At the r2SCAN+rVV10 level, CsMnSe2 [I-4m2] shows a mean atomic volume of 29.7 Å3/atom.
At the DFT-PBE level, SmRh2Sn [Fm-3m] shows a mean atomic volume of 19.1 Å3/atom.
At the r2SCAN+U level, Na2CrO3 [Fddd] shows a mean atomic volume of 10.3 Å3/atom.
According to r2SCAN+rVV10, NbBS [P-6m2] has a mean atomic volume of 14.8 Å3/atom.
At the DFT (r2SCAN) level, CsThBrCl4 [Pnma] shows a mean atomic volume of 38.4 Å3/atom.
At the r2SCAN+rVV10 level, K2Fe3CuAs4 [Ima2] shows a mean atomic volume of 20.9 Å3/atom.
According to DFT (r2SCAN), YOsGa2 [Cmcm] has a mean atomic volume of 18.4 Å3/atom.
At the DFT (r2SCAN) level, AlPO4 [C2] shows a mean atomic volume of 23.6 Å3/atom. In experiments on AlPO4 (P3221), the volume is 12.88 Å³/atom (298 K, diffraction).
At the HSEsol level, K2Nb3Cl9 [C2/m] shows a mean atomic volume of 25.7 Å3/atom.
At the DFT (r2SCAN) level, Li3Tl2CuFe2Se6 [P2] shows a mean atomic volume of 23.4 Å3/atom.
At the DFT (r2SCAN) level, Ho6Bi2ON [Fm-3m] shows a mean atomic volume of 21.6 Å3/atom.
At the r2SCAN+rVV10 level, CsTlI4 [I4/mcm] shows a mean atomic volume of 49.7 Å3/atom.
According to DFT-PBE, Ni3Sn [Pmmn] has a mean atomic volume of 13.0 Å3/atom. Measurements on Ni3Sn (Fm-3m) find a volume of 13.37 Å³/atom (diffraction).
According to r2SCAN+rVV10, NaSiB [P63/mmc] has a mean atomic volume of 15.8 Å3/atom.
According to r2SCAN+rVV10, KAg2LaTe4 [I4mm] has a mean atomic volume of 29.3 Å3/atom.
According to DFT-PBE, Be2Al2O5 [C2/c] has a mean atomic volume of 8.2 Å3/atom.
At the r2SCAN+rVV10 level, MgMn5Te8 [P-3m1] shows a mean atomic volume of 26.9 Å3/atom.
According to r2SCAN+rVV10, Tl2Hg3S4 [P3m1] has a mean atomic volume of 26.7 Å3/atom. Experimentally, Tl2Hg3S4 (C2/c) has a volume of 25.07 Å³/atom (293 K, diffraction).
At the DFT (r2SCAN) level, B2 LuCd shows a mean atomic volume of 24.2 Å3/atom.
According to DFT (r2SCAN), Th2(CN2)N2 [P-1] (spin-unpolarized) has a mean atomic volume of 15.3 Å3/atom.
According to hybrid DFT (HSE06), SrZnSbH [Pmn21] has a mean atomic volume of 21.6 Å3/atom.
According to DFT-PBE, MnCo3P2 [Pmn21] has a mean atomic volume of 11.0 Å3/atom.
At the r2SCAN+rVV10 level, Y(BH4)Br2 [C2/c] shows a mean atomic volume of 16.6 Å3/atom.
At the DFT (r2SCAN) level, CoNiSi4 [P4/mmm] shows a mean atomic volume of 12.6 Å3/atom.